Calculated properties

EAM (force field) gives trigonal Fe3Co3Ni2Pd [P31m, No. 157] a shear modulus (Hill average) of 48.68 GPa, a Young's modulus (Hill average) of 131.8 GPa, a highest zone-centre vibration of the computed cell of 265.1 cm⁻¹ and an energy of mixing from FeCoPd and FeCoNi in the P3m1 structure of 6.880 meV/atom. DFT (PBEsol) gives rhombohedral Hg5SSe2Te2 [R3m, No. 160] a lattice constant a of 4.406 Å, a lattice constant c of 54.06 Å, a density of 7.938 g/cm³, a mean distance to the nearest neighbour of 2.667 Å and a shortest distance between two atoms of 2.552 Å. PET-OMat-S (machine-learned potential) gives the (101) surface of AlIn [P4/mmm] (10.3 Å film) a surface energy of 0.26 J/m2. DFT-LDA gives a neutral missing In atom (V_In) (next to 4 P) in orthorhombic In6P5As [C222, No. 21] (simulation box of 24 atoms) (remark: doubtful) a net spin moment of the cell of 0.001 μB and a largest spin moment on one atom of 0.001 μB. vdW-DF-cx gives a sheet of rhombohedral Bi2Te3 [R-3m, No. 166] (3-layer) a calculated band gap of 0.45 eV. As measured, Bi2Te3 (rhombohedral tetradymite, R-3m) has a band gap of 0.14 eV (film, 10 layers, 300 K, ARPES). r2SCAN+rVV10 predicts that the (10-10) surface of wurtzite GaSb [P63mc] (15.2 Å film) (remark: doubtful: it includes the strain energy of another functional's geometry) has a surface energy of 0.59 J/m2. DFT (r2SCAN) gives monoclinic TiSiO4 [C2/m, No. 12] a volume of 10.0 Å³/atom. DFT (PBEsol) gives the (100) monoclinic MgSiO3 surface [C2/m, No. 12] (18.5 Å thick layer) an electron affinity of 3.31 eV.